DFT results

Crystal  Space group  System  Theory  Remark  Result  lab value
BaIrAsO6  P312  -  MACE-MPA-0+D3(BJ) (machine-learned potential)  without LO-TO splitting  maximum zone-center phonon frequency (no LO-TO splitting) 649 cm^-1  -
AuPS2  Pm  -  SevenNet-l3i5+D3(BJ) (machine-learned potential)  doubtful: it relaxed to a cell whose proportions differ from the given one's by over 8%; without LO-TO splitting  maximum zone-center phonon frequency (no LO-TO splitting) 557 cm^-1  -
TaAu  Pmmn  -  HSE03  -  mean density of states in a window of roughly ±0.2 eV centred on E_F 0.409 states/eV per atom; ⟨v_F⟩ 5.018 10⁵ m/s  -
ScAuAg  I4mm  -  DFT (LDA)  -  formation energy -0.65 eV per atom  -
Y6As2PSb3  C2/m  -  DFT-PBEsol  -  mean distance between the yttrium site and the 6 closest atoms 2.955 angstrom  -
Au2AsPS8  C2  -  DFT-PBEsol  doubtful  mean electronic dielectric constant ε_∞ 9.237; long-wavelength index of refraction (isotropic average) 3.039  -
TiTaWPt  P4mm  -  MACE-MPA-0 (machine-learned potential)  -  C44 80.95 GPa; ν_H 0.331; aggregate compressional wave velocity V_P 4.599 km/s; v_t (polycrystal) 2.310 km/s; Debye temperature derived from elastic moduli 303.4 K  -
Nb2Sn  Cmmm  -  DFT-HSE06  without LO-TO splitting  maximum zone-center phonon frequency (no LO-TO splitting) 254 cm^-1  -
HfTiTe4  P2/m  at 6 GPa  r²SCAN+rVV10  -  V/N 25.3 Å3/atom  -
Ba3SiSe3SO  Cm  -  DFT-r2SCAN  -  mean S NN distance 2.109 angstrom; mean Se NN distance 2.597 angstrom  -
K2PbBr4  C2/m  -  DFT-r2SCAN  -  lowest ω_opt(Γ) (< 0 if imaginary) 41.72 cm^-1  -
Mg3GaO  Pm-3m  -  DFT-r2SCAN  without LO-TO splitting  maximum zone-center phonon frequency (no LO-TO splitting) 394 cm^-1  -
RuRhPtAl3  Amm2  -  PET-OMAD-S (machine-learned potential)  -  formation energy -0.97 eV per atom  -
ZrTiCSe  R3m  -  DFT-HSE06  -  mean density of states in a window of roughly ±0.2 eV centred on E_F 0.133 states/eV per atom  -
MgCd3S2Se2  R3m  -  HISS  -  calculated band gap E_g 2.21 eV  -
columbite TiO2  -  -0.5% biaxial strain in the (001) plane  DFT-PBEsol  -  calculated band gap E_g 2.65 eV  TiO2 (Pbcn): optical gap 3.18 eV (nanostructure, roughly, taken as an indirect gap, at an unstated temperature, by EELS and diffuse reflectance, on a nanocrystalline powder)